First-principles data

Calculations on BSeF [Amm2, #38] with DFT-PBE yield a formation energy of -1.26 eV/atom. Calculations on Y4O5Cl2 [R-3m, #166] with r2SCAN+D4 yield a formation energy of -3.66 eV/atom. Calculations on KBaCoF6 [F-43m, #216] with r2SCAN+U yield a formation energy of -3.11 eV/atom. With DFT-r2SCAN, we obtain for Rb3Bi2Cl9 [P321] a formation energy of -1.67 eV/atom. Calculations on NaIBr2 [R-3m, #166] with r2SCAN+rVV10 yield a formation energy of -0.89 eV/atom. With r2SCAN+U, we obtain for KBaCo2O4 [I-4] a formation energy of -1.74 eV/atom. With DFT-r2SCAN, we obtain for K2PdSe2 [Cmc21] a formation energy of -1.04 eV/atom. With r2SCAN+rVV10, we obtain for BaCa2I6 [P-31m, #162] a formation energy of -1.88 eV/atom. With r2SCAN+rVV10, we obtain for Cs2PbI2Cl2 [I4/mmm, #139] a formation energy of -1.68 eV/atom. Calculations on MoReGa5Ge [Cmmm, #65] with DFT-r2SCAN yield a formation energy of -0.06 eV/atom. Calculations on Ta2MoS6 [Cm] with DFT-r2SCAN yield a formation energy of -1.13 eV/atom. Calculations on Ba(NO2)I [Pnma, #62] with r2SCAN+rVV10 yield a formation energy of -1.39 eV/atom. With DFT-r2SCAN, we obtain for PtCuBe3Zn [R3m] a formation energy of -0.35 eV/atom. Calculations on Ti2SnAs [P-6m2, #187] with DFT-PBEsol yield a formation energy of -0.63 eV/atom. With DFT-r2SCAN, we obtain for Cs2ZnSiO4 [I-4, #82] a formation energy of -2.28 eV/atom. With DFT-r2SCAN, we obtain for Sr3Nb6Si4O26 [P31m, #157] a formation energy of -3.08 eV/atom. With DFT-r2SCAN, we obtain for CaScO2 [R-3m] a formation energy of -3.14 eV/atom. With DFT-r2SCAN, we obtain for GaSi2P [Pmm2, #25] a formation energy of -0.23 eV/atom. Calculations on YZrP [Pnma, #62] with DFT-r2SCAN yield a formation energy of -1.15 eV/atom. With DFT-r2SCAN, we obtain for Zr3NbC2N2 [R-3m] a formation energy of -1.41 eV/atom. Calculations on RhPdH4 [P4/mmm, #123] with DFT-r2SCAN yield a formation energy of -0.01 eV/atom. With DFT-r2SCAN, we obtain for Ni2CuAl [Fm-3m, #225] a formation energy of -0.36 eV/atom. In experiments on Ni2CuAl (alloy, Pm-3m), the formation enthalpy is -155.6 kJ/mol (high-temperature direct reaction calorimetry). Calculations on TiMoAl6 [P4/mmm] with DFT-r2SCAN yield a formation energy of -0.40 eV/atom. With DFT-r2SCAN, we obtain for Mg9NiCu8Sn9 [P31m] a formation energy of -0.20 eV/atom.